Simulation summary

compound & symmetry & case & method & remark & result & experiment \\
\hline
BiInNi$_2$ & Pmm2 & at 4 GPa & GGA-PBE & - & density of states within about 0.2 eV of the Fermi energy 0.413 states/eV per atom; average band velocity magnitude at E$_F$ 5.378 10⁵ m/s & - \\
RhPb$_2$ & I4/mcm & - & r²SCAN & - & density of states within about 0.2 eV of the Fermi energy 0.505 states/eV per atom & - \\
Si$_3$CGe$_2$ & Imm2 & +2% uniaxial strain along [010], other dimensions held & GFN1-xTB (tight binding) & - & density of states within about 0.2 eV of the Fermi energy 0.053 states/eV per atom; strain energy per atom 4.319 meV atom⁻¹; uniaxial stress (tension positive) 3.726 GPa & - \\
Co$_2$P & Fm$\bar{3}$m & +0.75% biaxial strain in the (001) plane & LDA & - & density of states within about 0.2 eV of the Fermi energy 0.522 states/eV per atom; average band velocity magnitude at E$_F$ 4.873 10⁵ m/s; strain energy per atom 2.081 meV atom⁻¹; average of the two in-plane principal stresses (tension taken as positive) 3.987 GPa & - \\
AlCo$_2$Mo & Fm$\bar{3}$m & -1.5% uniaxial strain along [001] & GGA-PBE & - & density of states within about 0.2 eV of the Fermi energy 0.878 states/eV per atom; average band velocity magnitude at E$_F$ 2.446 10⁵ m/s; spin polarization near E$_F$ 25.75 %; maximum local spin moment 1.136 μ_B & - \\
MoN & P6$_3$/mmc & +1.6% uniaxial strain along [0001] & GGA-PBEsol & - & density of states within about 0.2 eV of the Fermi energy 0.385 states/eV per atom; strain energy per atom 5.390 meV atom⁻¹; uniaxial stress (tension positive) 11.07 GPa & - \\
NaInO & P4/mmm & +1.2% biaxial strain in the (001) plane & LDA & - & density of states within about 0.2 eV of the Fermi energy 0.214 states/eV per atom; average band velocity magnitude at E$_F$ 5.610 10⁵ m/s; strain energy per atom 1.548 meV atom⁻¹; average of the two in-plane principal stresses (tension taken as positive) 1.281 GPa & - \\
Zn$_3$Au & Pm$\bar{3}$m & on the lattice of AuCu3 & GGA-PBEsol & - & density of states within about 0.2 eV of the Fermi energy 0.201 states/eV per atom; shear modulus (VRH average) 60.31 GPa; polycrystalline Young's modulus (Hill) 166.2 GPa; elastic stiffness constant C$_{11}$ 278.3 GPa; elastic stiffness constant C$_{12}$ 201.5 GPa; elastic stiffness constant C$_{44}$ 81.63 GPa & - \\
PdCoSbAs & Pmm2 & +2.4% biaxial strain in the (001) plane, other dimensions held & WC & doubtful: the k-mesh, or the interpolation on it, may be too coarse & density of states within about 0.2 eV of the Fermi energy 0.661 states/eV per atom & - \\
ZrSiGe$_2$ & P$\bar{4}$m2 & - & LDA & - & density of states within about 0.2 eV of the Fermi energy 0.670 states/eV per atom; average band velocity magnitude at E$_F$ 2.853 10⁵ m/s & - \\
AuPd$_2$ & Cmcm & - & LDA & - & density of states within about 0.2 eV of the Fermi energy 1.247 states/eV per atom & - \\
Fe$_4$LaLu & F$\bar{4}$3m & - & GGA-PBEsol & - & density of states within about 0.2 eV of the Fermi energy 1.036 states/eV per atom; spin polarization near E$_F$ -39.30 %; maximum local spin moment 2.044 μ_B & - \\
AlB3N2As2 & P3m1 & - & LDA & - & density of states within about 0.2 eV of the Fermi energy 0.180 states/eV per atom & - \\
antiperovskite InLa$_3$N & Pm$\bar{3}$m & - & GGA-PBEsol & - & density of states within about 0.2 eV of the Fermi energy 0.515 states/eV per atom & - \\
AlInCu & Fmmm & - & AM05 & - & density of states within about 0.2 eV of the Fermi energy 0.356 states/eV per atom & - \\
ZrTiPb2 & Pmma & +3% uniaxial strain along [100], other dimensions held & GGA-PBE & - & density of states within about 0.2 eV of the Fermi energy 0.556 states/eV per atom & - \\
AuSbSSe & Amm2 & - & SCAN & - & density of states within about 0.2 eV of the Fermi energy 0.228 states/eV per atom; average band velocity magnitude at E$_F$ 8.863 10⁵ m/s & - \\
Bi & Im-3m & - & GGA-PBE & - & density of states within about 0.2 eV of the Fermi energy 0.644 states/eV per atom & - \\
TiWC & P3m1 & - & GGA-PBE & - & density of states within about 0.2 eV of the Fermi energy 0.328 states/eV per atom; average band velocity magnitude at E$_F$ 2.194 10⁵ m/s & - \\
Ti$_4$CN & I$\bar{4}$m2 & - & rSCAN & - & density of states within about 0.2 eV of the Fermi energy 0.483 states/eV per atom & - \\
EuGe2-type CaSi$_2$ & P$\bar{3}$m1 & -0.75% biaxial strain in the (11-20) plane & LDA & - & density of states within about 0.2 eV of the Fermi energy 0.187 states/eV per atom; average band velocity magnitude at E$_F$ 6.625 10⁵ m/s; strain energy per atom 0.987 meV atom⁻¹; average of the two in-plane principal stresses (tension taken as positive) -0.991 GPa & - \\
MnTaB$_2$ & Amm2 & +1.5% biaxial strain in the (010) plane, other dimensions held & PW91 & - & density of states within about 0.2 eV of the Fermi energy 0.555 states/eV per atom; average band velocity magnitude at E$_F$ 2.941 10⁵ m/s; spin polarization near E$_F$ 34.91 %; maximum local spin moment 1.786 μ_B & - \\
Bi2RuFeO6 & R3 & +3% uniaxial strain along [0001] & LDA & - & density of states within about 0.2 eV of the Fermi energy 0.772 states/eV per atom; spin polarization near E$_F$ 19.93 %; maximum local spin moment 3.552 μ_B & - \\
W$_3$Ta$_2$CN$_4$ & P$\bar{6}$m2 & - & GGA-PBEsol & - & density of states within about 0.2 eV of the Fermi energy 0.405 states/eV per atom; shear modulus (VRH average) 180.8 GPa; polycrystalline Young's modulus (Hill) 467.0 GPa; elastic stiffness constant C$_{11}$ 643.6 GPa; elastic stiffness constant C$_{12}$ 212.6 GPa; elastic stiffness constant C$_{13}$ 227.3 GPa & - \\
TaVSi$_2$ & Pmmm & - & PBE+SOC & - & density of states within about 0.2 eV of the Fermi energy 0.578 states/eV per atom; average band velocity magnitude at E$_F$ 5.157 10⁵ m/s & - \\
ordered Sn$_{0.2}$Ge$_{0.1}$Si$_{0.7}$ & R3m & -3% biaxial strain in the (0001) plane & rev-vdW-DF2 & - & density of states within about 0.2 eV of the Fermi energy 0.112 states/eV per atom; strain energy per atom 21.52 meV atom⁻¹; average of the two in-plane principal stresses (tension taken as positive) -4.940 GPa & - \\
Zn$_2$Ca & Imma & at 3 GPa & WC & - & density of states within about 0.2 eV of the Fermi energy 0.504 states/eV per atom & - \\
HfTiCN & P4/mmm & +2% biaxial strain in the (001) plane & GGA-PBE & - & density of states within about 0.2 eV of the Fermi energy 0.320 states/eV per atom; average band velocity magnitude at E$_F$ 6.280 10⁵ m/s; strain energy per atom 14.59 meV atom⁻¹; average of the two in-plane principal stresses (tension taken as positive) 10.05 GPa & - \\
Co$_3$RuSi$_4$ & R3 & +1.5% biaxial strain in the (0001) plane & LDA & - & density of states within about 0.2 eV of the Fermi energy 0.755 states/eV per atom; maximum local spin moment 0.000 μ_B & - \\
TiWO$_4$ & Cmmm & +1.5% biaxial strain in the (001) plane, other dimensions held & GGA-PBEsol & - & density of states within about 0.2 eV of the Fermi energy 0.603 states/eV per atom; strain energy per atom 7.812 meV atom⁻¹; average of the two in-plane principal stresses (tension taken as positive) 8.207 GPa & - \\
NiSi$_2$ & Fm$\bar{3}$m & +0.75% shear strain between [001] and [110] & LDA & - & density of states within about 0.2 eV of the Fermi energy 0.289 states/eV per atom; average band velocity magnitude at E$_F$ 6.573 10⁵ m/s; strain energy per atom 0.171 meV atom⁻¹; τ 0.616 GPa & - \\
Co & Fm-3m & - & PBE+SOC & - & density of states within about 0.2 eV of the Fermi energy 1.133 states/eV per atom; average band velocity magnitude at E$_F$ 3.726 10⁵ m/s; maximum local spin moment 1.700 μ_B & Co (cubic close-packed (fcc), nanocrystalline, Fm-3m): ordered moment = 1.8 μB (film, 21.6 nm, for Co, 300 K, SQUID magnetometry) \\